Sc<sub>3</sub>C<sub>2</sub> (P-3m1), at p = 10 GPa / HSE06 / calculated band gap 0.0 eV
In4AlP5 (I-4) / PBEsol / calculated band gap 1.0 eV [lab value: Al0.2In0.8P (P63mc): band gap 1.8 eV (nanostructure, 300 K, broad cathodoluminescence peak assigned to the shell)]
monoclinic yttrium oxide (C2/m), shear strain of +2.25% between the [100] and [010] directions / DD-RSH-CAM / calculated smallest direct gap 7.260 eV [lab value: unstrained Y2O3 (Ia-3): band gap 5.6 eV (approximate)]
Y6WO12 (R-3), -1.2% uniaxial strain along [0001] / PET-MAD-S 1.6 (machine-learned potential) / lowest optical phonon at the zone centre (negative if imaginary) 110.7 cm⁻¹
Al4P2AsSb (R3m), +1.5% biaxial strain in the (0001) plane / PBEsol / energy relative to the unstrained cell 4.851 meV/atom / mean in-plane stress, positive in tension 2.217 GPa
Ga2AlN2As (Imm2) / PBEsol / lowest optical phonon at the zone centre (negative if imaginary) 100.9 cm⁻¹
TaAgGa (P4/nmm), on the lattice of VAgGa / AM05 / density of states within about 0.2 eV of the Fermi level 0.552 states/eV per atom
B11 TiAg (P4/nmm), shear strain of +3.6% between the [100] and [001] directions / LDA / density of states within about 0.2 eV of the Fermi level 0.517 states/eV per atom / mean Fermi velocity 3.539 10⁵ m/s / energy relative to the unstrained cell 4.545 meV/atom / shear stress 2.513 GPa
Ba<sub>2</sub>TeCl<sub>2</sub> (P-3m1) / LDA / bulk modulus 42 GPa
SrInBi (P3m1) / PET-OMat-S (machine-learned potential) / elastic constant C44 18.03 GPa / Poisson's ratio (Hill average) 0.315 / longitudinal speed of sound in a polycrystal 2.450 km/s / transverse speed of sound in a polycrystal 1.272 km/s / elastic Debye temperature 128.4 K
Ta<sub>2</sub>GaC MAX phase (P6<sub>3</sub>/mmc), +2.4% (0001) biaxial strain / AM05 / volume 14 Å³ per atom
sulfur (S) (C222<sub>1</sub>), biaxially strained by +1.5% in the (001) plane, cell otherwise fixed / HSE06+D3 / calculated band gap 2.9 eV [lab value: unstrained S (Fddd): band gap 2.6 eV (300 K)]
chalcopyrite ZnSnAs2 (I-42d) / PET-OMat-S+D3(BJ) (machine-learned potential) / mean lattice thermal conductivity at 300 K 14.05 W/(m K) / lattice thermal conductivity across the c axis at 300 K 13.99 W/(m K) / lattice thermal conductivity along the c axis at 300 K 14.17 W/(m K) / mean lattice thermal conductivity at 300 K with a single isotope of each element 14.41 W/(m K) [lab value: thermal conductivity 15 W/(m K) (chalcopyrite, 300 K), thermal conductivity 7.4 W/(m K) (298 K)]
Ga3AlN4 (R3m) / vdW-DF-cx / calculated smallest direct gap 2.080 eV [lab value: Ga3AlN4 (alloy, P63mc): band gap 3.95 eV (film, 106 nm, 300 K, spectroscopic ellipsometry)]
SrLa<sub>2</sub>S<sub>2</sub>F<sub>4</sub> (I4/mmm), +0.5% (001) biaxial strain / PBEsol / lowest optical phonon at the zone centre (negative if imaginary) 71.82 cm⁻¹
KPbF3 (Pmmn) / EV93 / calculated band gap 4.6 eV
Cu<sub>2</sub>CrInO<sub>4</sub> (C2/m) / PBEsol (remark: not the ground state) / density 6.124 g/cm³ / mean distance to the nearest neighbour 1.884 Å / lattice constant a 5.418 Å / lattice constant b 3.140 Å / lattice constant c 11.41 Å / β of the conventional cell 90.08 °
L12 TiPd3 (Pm-3m), -1.5% biaxial strain in the (111) plane / MEAM (force field) / energy relative to the unstrained cell 6.549 meV/atom / mean in-plane stress, positive in tension -4.880 GPa
MgZrZn (P4/nmm) / r2SCAN+SOC / energy of formation -0.1 eV per atom
HfMnPdRh (F-43m) / PET-OMat-S (machine-learned potential) / volume 16 Å³ per atom
B<sub>4</sub>P<sub>2</sub>AsSb (Amm2) / SCAN+rVV10 / hole mass (harmonic mean over directions) 0.252 m_e
CdSnGe<sub>2</sub>O<sub>6</sub> (R3) / LDA / hole mass (harmonic mean over directions) 1.113 m_e
CaLa<sub>2</sub>VO<sub>6</sub> (R-3) / MS-PBEl / largest spin moment on one atom 0.928 μB
RbMg<sub>4</sub>P<sub>2</sub>As (P4/mmm) / PBEsol / lowest optical phonon at the zone centre (negative if imaginary) 33.47 cm⁻¹ / mean electronic relative permittivity 7.002 / long-wavelength refractive index (mean over directions) 2.646